Simulation summary

According to vdW-DF-cx, RhCo2 (P-3m1) has a magnetic moment of 1.26 μ_B/atom.

According to PET-MAD-S 1.6 (machine-learned potential), α-boron (uniaxial strain ε = -3% along [11̄00]) has a mean atomic volume of 7.0 Å³ per atom. As measured, unstrained B (R-3m) has a volume of 7.32 Å³/atom (diffraction).

According to optB86b-vdW, a two-dimensional crystal of chromium oxybromide (ε_biax = -1.5% in plane) has a valence band maximum below the vacuum level of 5.15 eV.

At the DFT (PBEsol) level, HfVS₄ (P2₁/c, #14) shows an average distance from the S site to its 3 nearest neighbors of 2.427 Å.

According to DFT-LDA, Al2AsSb (R3m) has a theoretical smallest direct gap of 0.571 eV.

At the MACE-MPA-0 (machine-learned potential) level, Co2Pd (P-3m1) (-3% biaxial strain in the (0001) plane, other dimensions held) shows an elastic strain energy of 36.32 meV per atom and an average in-plane stress (tensile positive) of -16.96 GPa.

According to DFT (PBEsol), CoPt₂Ni (Cmmm, #65) (biaxially strained by +1% in the (010) plane) has a D(E) averaged from about 0.2 eV below to about 0.2 eV above E_F of 1.226 states/eV per atom, an avg. Fermi velocity v_F of 3.013 10⁵ m/s, a spin polarization P close to the Fermi level of -62.76 %, a maximum local spin moment of 1.996 μ_B, an elastic strain energy of 2.401 meV per atom and an average in-plane stress (tensile positive) of 3.306 GPa.

At the r2SCAN+rVV10 level, Ca₂BiTaO₆ (P4/mmm, #123) shows an E_form of -2.37 eV/atom.